Calculated properties

Within DFT-r2SCAN, cubic MnCo<sub>2</sub>Al (Fm-3m, #225) is found to have a near-E<sub>F</sub> spin polarization of 21.35 % and a largest single-site spin moment (m<sub>max</sub>) of 2.940 μB.

monoclinic Ca<sub>2</sub>FeN<sub>2</sub> (C2/m, #12) was studied in MS0 (remark: not the ground state), where its near-E<sub>F</sub> spin polarization equals -53.69 % and its largest single-site spin moment (m<sub>max</sub>) equals 1.628 μB.

Within DFT (LDA), ZrVS2Se2 (P-3m1) is found to have a near-E<sub>F</sub> spin polarization of 33.14 % and a largest single-site spin moment (m<sub>max</sub>) of 0.935 μB.

trigonal Co<sub>2</sub>Ga<sub>2</sub>Se<sub>5</sub> (P-3m1, #164) (at p = 4.5 GPa) was studied in rVV10, where its near-E<sub>F</sub> spin polarization equals 86.68 % and its largest single-site spin moment (m<sub>max</sub>) equals 0.981 μB.

Within DFT-r2SCAN, trigonal Ba<sub>3</sub>Fe<sub>2</sub>GeO<sub>9</sub> (P-3m1, #164) is found to have a near-E<sub>F</sub> spin polarization of 12.12 % and a largest single-site spin moment (m<sub>max</sub>) of 3.421 μB.

cubic KReF<sub>6</sub> (Fm-3m, #225) was studied in WC, where its near-E<sub>F</sub> spin polarization equals 100 % and its largest single-site spin moment (m<sub>max</sub>) equals 1.367 μB.

monoclinic MnAu<sub>6</sub>Ag<sub>2</sub> (C2/m, #12) (biaxially strained by -2.4% in the (100) plane) was studied in MGGAC (remark: doubtful), where its near-E<sub>F</sub> spin polarization equals 2.15 %.

Within DFT (LDA), hexagonal MnWN<sub>2</sub> (P6<sub>3</sub>/mmc, #194) (remark: doubtful) is found to have a near-E<sub>F</sub> spin polarization of -3.34 %.

Within DFT-PBEsol, hexagonal CeAuGe (P6<sub>3</sub>mc, #186) is found to have a near-E<sub>F</sub> spin polarization of 86.08 % and a largest single-site spin moment (m<sub>max</sub>) of 0.805 μB. In the lab, it shows an ordered moment of 1.05 μB (for Ce, 1.5 K, neutron powder diffraction).

Within DFT-r2SCAN, Ti2Co3Ag2 (R3m) (remark: doubtful: two programs disagree under PBEsol) is found to have a near-E<sub>F</sub> spin polarization of -8.30 %.

Within AM05, tetragonal CsRbIrCl<sub>4</sub>Br<sub>2</sub> (I-4m2, #119) (biaxially strained by +3.6% in the (001) plane) is found to have a near-E<sub>F</sub> spin polarization of -61.78 % and a largest single-site spin moment (m<sub>max</sub>) of 0.567 μB.

Within DFT (LDA), hexagonal TiMoS<sub>2</sub>Te<sub>2</sub> (P-6m2, #187) is found to have a near-E<sub>F</sub> spin polarization of 17.48 %.

Cu3TeF8 (C222) was studied in DFT (LDA) (remark: doubtful: the smearing may have much effect on the result), where its near-E<sub>F</sub> spin polarization equals -36.66 % and its largest single-site spin moment (m<sub>max</sub>) equals 0.271 μB.

Within DFT-PBEsol, monoclinic Ni<sub>2</sub>AgCu<sub>5</sub> (C2/m, #12) (biaxially strained by -1% in the (010) plane) is found to have a near-E<sub>F</sub> spin polarization of -7.46 %, a largest single-site spin moment (m<sub>max</sub>) of 0.127 μB and a ⟨σ<sub>∥</sub>⟩ (tension positive) of -2.737 GPa.

inverse Heusler Fe<sub>2</sub>CoGe (+2% strain along [001], no Poisson relaxation) was studied in DFT-PBEsol (remark: doubtful), where its near-E<sub>F</sub> spin polarization equals 10.45 %.

rhombohedral Ti<sub>2</sub>Co<sub>3</sub>Al<sub>2</sub> (R3m, #160) was studied in DFT-PBEsol (remark: doubtful: two programs disagree under PBEsol), where its near-E<sub>F</sub> spin polarization equals -17.86 %.

cubic NbCoNiAl (P-43m, #215) was studied in DFT-PBEsol, where its near-E<sub>F</sub> spin polarization equals -20.58 %, its largest single-site spin moment (m<sub>max</sub>) equals 1.157 μB and its ΔE relative to the F-43m configuration equals -13.70 meV per atom.

Ti4NbCo5 (P4/mmm) (at 8 GPa) was studied in DFT-r2SCAN, where its near-E<sub>F</sub> spin polarization equals 36.17 %.

rhombohedral Ba<sub>6</sub>Re<sub>2</sub>N<sub>6</sub>O (R-3, #148) was studied in DFT-PBEsol, where its near-E<sub>F</sub> spin polarization equals -1.15 % and its largest single-site spin moment (m<sub>max</sub>) equals 0.028 μB.

hexagonal NiCo<sub>5</sub>Ge<sub>3</sub> (P6<sub>3</sub>/mcm, #193) was studied in LDA (VWN) (remark: doubtful: the smearing may have much effect on the result), where its near-E<sub>F</sub> spin polarization equals -8.06 % and its largest single-site spin moment (m<sub>max</sub>) equals 0.224 μB.

Within DFT-PBEsol, tetragonal Al<sub>4</sub>MnPd<sub>5</sub> (P4/mmm, #123) (remark: not the ground state) is found to have a near-E<sub>F</sub> spin polarization of -8.53 %, an arithmetic mean of the Voigt and Reuss shear moduli of 48.08 GPa, a Young's modulus E in the Hill approximation of 131.6 GPa, an elastic stiffness c11 of 191.9 GPa, an elastic stiffness c12 of 152.2 GPa and an elastic stiffness c13 of 155.9 GPa.

Within DFT-r2SCAN, Cr2Co3 (I4/mmm) (at 10 GPa) (remark: doubtful) is found to have a near-E<sub>F</sub> spin polarization of -14.12 % and a largest single-site spin moment (m<sub>max</sub>) of 1.442 μB.

Within DFT-PBEsol, cubic Ba<sub>2</sub>IrNiO<sub>6</sub> (Fm-3m, #225) is found to have a near-E<sub>F</sub> spin polarization of 51.56 % and an elastic stiffness c44 of 84.32 GPa.

Within r2SCAN+D3(BJ), rhombohedral Cu<sub>2</sub>CrCl<sub>6</sub> (R3, #146) (in the Cu<sub>2</sub>MoCl<sub>6</sub> lattice) (remark: doubtful) is found to have a near-E<sub>F</sub> spin polarization of -78.75 %.